Computed values

[DFT-PBEsol] Ge6 Mn3 Nb3 Y1 (space group P6mm), biaxial ε_∥ = +1.6%, (0001) plane: mean atomic volume = 16.5 Å3/atom
[DFT-PBE] S2 Se1 Sn3 (space group P-3m1), shear strain of +5.4% between the [0001] and [1-100] directions: strain energy per atom = 10.93 meV atom⁻¹, shearing stress = 2.537 GPa
[DFT (LDA)] Al2 As1 P1 (space group R3m) (remark: without LO-TO splitting): maximum zone-center phonon frequency (no LO-TO splitting) = 424 cm-1
[DFT (LDA)] S2 Se1 Sn4 Te1 (space group Pmm2): calculated energy band gap = 0.20 eV
[DFT-PBE] Cu2 O4 Pb1 Ti1 (space group I-4m2): formation energy from the elements = -1.26 eV per atom
[MACE-MPA-0 (machine-learned potential)] O5 Sn1 W1 (space group Pmc21), uniaxially strained by +2% along [001], zero transverse strain: strain energy per atom = 0.790 meV atom⁻¹, uniaxial stress (+ tensile, − compressive) = 0.754 GPa
[DFT-PBEsol] Ge1 Si5 W3 (space group Cm), +1.5% [010] uniaxial strain: mean atomic volume = 13.8 Å3/atom
[PBE+D3(BJ)] B3 In1 N3 P1 (space group P3m1): formation energy from the elements = 0.47 eV per atom
[DFT-PBEsol] Al1 Co1 (space group P213): B_0 = 179 GPa; vs experimental value: Al1 Co1 (Pm-3m): bulk modulus 162 GPa
[MACE-MPA-0 (machine-learned potential)] Ge1 Pb5 (space group I-4m2), under 1 GPa: mean atomic volume = 37.8 Å3/atom
[AM05] Ag4 C1 Sr1 Te1 (space group R3m): average DOS within approximately ±0.2 eV of the Fermi level = 0.240 states/eV per atom
[rev-vdW-DF2] Se1 Te1 Zr1 (space group P-6m2) (remark: doubtful): average DOS within approximately ±0.2 eV of the Fermi level = 0.419 states/eV per atom
[r2SCAN+D4] B3 MgS: ν (Hill average) = 0.348, longitudinal sound velocity v_l (polycrystalline) = 6.577 km/s, S-wave velocity of the polycrystalline material = 3.179 km/s, elastic-constant Debye temperature T_D = 377.6 K
[MACE-MPA-0 (machine-learned potential)] O5 V1 W1 (space group I4mm) (remark: without LO-TO splitting): maximum zone-center phonon frequency (no LO-TO splitting) = 914 cm-1
[DFT (LDA)] In2 N1 P1 (space group P-4m2): mean atomic volume = 19.5 Å3/atom
[DFT-r2SCAN] Al1 Mn3 (space group I4/mmm), (001) in-plane biaxial strain of +2%, no out-of-plane cell relaxation: calculated energy band gap = 0.00 eV
[DFT-PBE] Co3 Pt1 Si4 (space group R3): mean atomic volume = 11.8 Å3/atom
[RPBE] As1 In3 Sb2 (space group P3m1), shear strain of +2.25% between the [0001] and [11-20] directions: strain energy per atom = 1.012 meV atom⁻¹, shearing stress = 0.400 GPa
[MACE-MPA-0 (machine-learned potential)] Al2AsSb (space group R3m), +0.75% biaxial strain in the (0001) plane: mean atomic volume = 26.6 Å3/atom
[r2SCAN+D3(BJ)] AgAlSSe (space group R3m), -3% biaxial strain in the (0001) plane: frequency of the lowest Γ-point optical mode (negative values denote imaginary frequencies) = 36.74 cm-1
[DFT-PBE] Ge2 Ir1 Pt3 Si2 (space group Pm), biaxial ε_∥ = +3%, (001) plane: average DOS within approximately ±0.2 eV of the Fermi level = 0.287 states/eV per atom, strain energy per atom = 22.30 meV atom⁻¹, average in-plane stress (tensile positive) = 7.219 GPa
[DFT-r2SCAN] Bi1 Cs2 I6 Na1 (space group Fm-3m), biaxial ε_∥ = -1.5%, (111) plane (remark: doubtful): m_e* = 0.34 mₑ
[DFT-PBEsol] Au1 Ni1 Pd1 Sn1 (space group P3m1), biaxial ε_∥ = -1%, (11-20) plane: strain perpendicular to the (11-20) plane = 1.636 %
[DFT (LDA)] CoAl3 (space group P4/mmm), +2.4% biaxial strain in the (001) plane: mean atomic volume = 13.8 Å3/atom
[DFT-PBEsol] Nb1 V1 (space group Cmmm), shear strain of +1.5% between the [100] and [001] directions: frequency of the lowest Γ-point optical mode (negative values denote imaginary frequencies) = 152.4 cm-1
[DFT-PBE] Ge1 P1 S3 (space group Pc): direction-averaged hole mass m_h (harmonic mean) = 1.430 mₑ
[DFT-PBEsol] Hf1 O6 Pb2 Ti1 (space group Amm2) (remark: without LO-TO splitting): maximum zone-center phonon frequency (no LO-TO splitting) = 728 cm-1
[DFT-PBE] Cr1 Hf2 N4 Ti1 (space group P2/m): mean atomic volume = 10.5 Å3/atom
[MACE-MPA-0 (machine-learned potential)] CuMnSb (space group I-4m2), +2% biaxial strain in the (100) plane, other dimensions held: strain energy per atom = 6.245 meV atom⁻¹, average in-plane stress (tensile positive) = 2.553 GPa
[DFT-r2SCAN] cubic BaF2 (space group Fm-3m): mean atomic volume = 20.0 Å3/atom; vs experimental value: volume 19.86 Å³/atom (diffraction)
[DFT-PBE] Re1 S6 W1 (space group P4/mmm): average DOS within approximately ±0.2 eV of the Fermi level = 0.766 states/eV per atom
[DFT-PBEsol] S4 Te1 Zn5 (space group I-4m2): unit-cell edge length a = 3.904 Å, c = 27.31 Å, volumetric mass density = 4.650 g/cm3, average nearest-neighbor distance ⟨d_NN⟩ = 2.362 Å, shortest center-to-vertex distance in the Te coordination polyhedron = 2.565 Å, longest Te–X distance (X = first-shell neighbor) = 2.565 Å